DFT results

* PdSn2 (Fm-3m), neutral Pd vacancy, 24-atom cell, Sn-rich: PBEsol E_form 0.3 eV
* RuSbAs (P2_1/c): r²SCAN hole conductivity effective mass (directional harmonic mean) 0.572 mₑ
* orthorhombic mercury oxide: r²SCAN+rVV10 unit-cell edge length b 5.482 Å, c lattice constant 3.519 Å [experimental value: a = 6.612, b = 5.52, c = 3.521 Å (on the paper's own axes)]
* ordered Ga0.75Al0.25Sb (P-4m2), In(Ga) (site 1 of 2), 1 in 12: LDA (remark: doubtful: it includes the strain energy of another functional's geometry) substitution energy E_sub 0.2 eV
* half-Heusler HfRuSb, (110) face, 13.2 Å film: PBEsol E_vac − E_F 4.1 eV
* ordered Ge0.125Si0.875 (R-3m): SG4 density of electronic states g(E) within roughly 0.4 eV on either side of the Fermi level 0.455 states/eV per atom
* Hf2ZrVSe8 (P2/m), neutral Hf vacancy (site 2 of 2), 24-atom cell: rVV10 (remark: doubtful: this method may have relaxed the cell to another structure than the given one) density of electronic states g(E) within roughly 0.4 eV on either side of the Fermi level 0.664 states/eV per atom, spin polarization near E_F 30.80 %, net spin magnetic moment per cell 1.956 μ_B, highest spin moment of any atom 1.239 μ_B
* AgS2 (Fmmm), sheet, 3 layers: r²SCAN+rVV10 density of electronic states g(E) within roughly 0.2 eV on either side of the Fermi level 0.107 states/eV per atom